Benchmark for Sc2Ni12P7 (P-6)

Lattice constant c. Calculations give 3.595 Å with DFT (PBE) and 3.574 Å with DFT (r2SCAN). In the lab it is 3.592 Å (295 K, diffraction) and 3.59 Å (diffraction).

Volume. Calculations give 11.56 Å³/atom with DFT (PBEsol), 11.73 Å³/atom with DFT (r2SCAN) and 11.94 Å³/atom with DFT (PBE). Measurements give 12.03 Å³/atom (diffraction) and 12.20 Å³/atom (295 K, diffraction).

Lattice constant a. Calculations give 8.919 Å with DFT (r2SCAN) and 8.975 Å with DFT (PBE). In the lab it is 9.013 Å (diffraction) and 9.074 Å (295 K, diffraction).